{"compound": "c-BN", "system": "(110) facet, 5.1 Å film", "method": "non-SCC DFTB+LJ (tight binding)", "surface energy [J/m²]": 1.71}
{"compound": "TiNbSi4", "space_group": "F222", "system": "(110) surface, 6.2 Å film", "method": "PET-MAD-S 1.6 (machine-learned potential)", "surface energy [J/m²]": 2.60}
{"compound": "In₅As₂Sb₃", "space_group": "#119", "system": "(100) facet, 9.2 Å film", "method": "LAK", "ionization energy [eV]": 4.83}
{"compound": "Sn₅CdO₆", "space_group": "#25", "system": "Bi replacing Sn (BiSn) (site 2 of 3), 1 in 10", "method": "PBE+D3", "density of states within about 0.4 eV of the Fermi level [states/eV per atom]": 0.134}
{"compound": "Sn3Ge2SiN8", "space_group": "Pm", "method": "PBEsol", "lattice constant a [Å]": 8.362, "lattice constant b [Å]": 3.214, "lattice constant c [Å]": 8.421, "β of the conventional cell [°]": 119.5}
{"compound": "BaCl2", "system": "(110) film, about 10 Å thick", "method": "HSE06@PBE", "calculated band gap [eV]": 6.03}
{"compound": "wolframite TaInO₄", "system": "(010) facet, 17.4 Å film", "method": "PW91", "ionization energy [eV]": 7.00}
{"compound": "MoWSe₄", "space_group": "#187", "lab value": "Mo0.5W0.5Se2 (monolayer, P63/mmc): optical gap 1.57 eV (monolayer, 300 K, photoluminescence)", "method": "rev-vdW-DF2", "calculated widest gap near the Fermi level [eV]": 0.851, "calculated gap between filled and empty levels [eV]": 0.851}
{"compound": "SiSn", "space_group": "#51", "system": "(001) facet, 6.0 Å film, hydrogen-capped", "method": "PBEsol", "electron affinity [eV]": 4.00}
{"compound": "tetragonal MgF₂", "system": "(100) facet, 6.9 Å film", "method": "PBEsol", "electron affinity [eV]": 3.03}
{"compound": "Ta₂Te₂SeS", "space_group": "#156", "method": "PBE+D3(BJ)", "volume [Å³ per atom]": 22.5}
{"compound": "Ge7Si", "space_group": "R3m", "system": "P substituting for Si, 1 in 4", "method": "PBE", "calculated gap between filled and empty levels [eV]": 0.000}
{"compound": "CoFeB", "space_group": "#69", "system": "(110) facet, 3.6 Å film", "method": "PBE", "magnetic moment [μB per atom]": 1.09}
{"compound": "CdLi₂SiGe₂", "space_group": "#160", "system": "neutral Ge-on-Si antisite (GeSi), 24-atom cell, from the pure elements", "method": "LDA", "remark": "doubtful: it includes the strain energy of another functional's geometry", "formation energy [eV]": -0.31}
{"compound": "B₃P₂N", "space_group": "#36", "method": "r2SCAN+D4", "formation energy [eV per atom]": -0.48}
{"compound": "Ru₂LaP₂", "space_group": "#139", "system": "(101) facet, 11.3 Å film", "method": "PBEsol", "density of states within about 0.2 eV of the Fermi level [states/eV per atom]": 0.656}
{"compound": "AgLi₂F₅", "space_group": "#63", "method": "PET-MAD-S 1.6 (machine-learned potential)", "volume [Å³ per atom]": 13.2}
{"compound": "WSi₂", "system": "film, in (001) orientation,, about 8 Å thick, with Ge for the outermost Si", "method": "PBE", "work function [eV]": 4.50}
{"compound": "SnSi₃Ge₄", "space_group": "#5", "system": "Fe replacing Si (FeSi) (site 2 of 3), 1 in 12", "method": "PBEsol", "lattice constant a [Å]": 8.060, "lattice constant b [Å]": 22.39, "lattice constant c [Å]": 5.614, "mean distance from the doped site to its 4 nearest neighbours [Å]": 2.326, "change in volume per atom [%]": -0.656}
{"compound": "SnPd₂Ge", "space_group": "#31", "system": "(100) facet, 3.6 Å film", "method": "LDA", "remark": "doubtful", "density of states within about 0.2 eV of the Fermi level [states/eV per atom]": 0.768}
{"compound": "GaIn₂P₃", "space_group": "#119", "system": "(100) facet, 4.0 Å film", "method": "PBEsol", "surface energy [J/m²]": 0.60}
{"compound": "AlTaO4", "space_group": "I41md", "system": "(110) surface, 4.6 Å film", "method": "PBE", "electron affinity [eV]": 4.10}
{"compound": "Ni", "space_group": "Fm-3m", "system": "(001) surface, 5.2 Å film", "lab value": "work function 5.22 eV ((001) face)", "method": "PBEsol", "work function [eV]": 5.03}
{"compound": "B2 LiMg", "system": "(110) facet, 4.8 Å film", "method": "PBEsol", "surface energy [J/m²]": 0.66}
{"compound": "W₂SSe₂Te", "space_group": "#8", "method": "GLLB-SC", "electron effective mass [electron masses]": 0.54}
{"compound": "orthorhombic ZnGeN2", "space_group": "Pna21", "system": "(010) surface, 6.5 Å film", "lab value": "bulk ZnGeN2 (Pna21): band gap 3.3 eV (approximate value)", "method": "HSE06@PBE", "calculated band gap [eV]": 2.75}
{"compound": "SnGeSe2", "space_group": "P21/m", "system": "sheet, 1 layer", "method": "rev-vdW-DF2", "remark": "doubtful", "cleavage energy [J/m²]": 0.46}
{"compound": "NiPt", "space_group": "P-6m2", "system": "(11-20) surface, 6.8 Å film", "method": "PBE", "magnetic moment [μB per atom]": 0.58}
{"compound": "Mo₃WS₈", "space_group": "#25", "method": "LDA", "remark": "doubtful", "electron effective mass [electron masses]": 0.74}
{"compound": "HfTiS4", "space_group": "Pc", "system": "(010) surface, 12.4 Å film", "method": "r2SCAN", "electron affinity [eV]": 5.25}
{"compound": "Zr₂GeSiO₈", "space_group": "#82", "method": "PBE0@PBE", "calculated widest gap near the Fermi level [eV]": 7.106, "calculated gap between filled and empty levels [eV]": 7.106}
{"compound": "InGaAlP3", "space_group": "P3m1", "system": "(11-20) surface, 8.0 Å film", "method": "PBE", "surface energy [J/m²]": 0.67}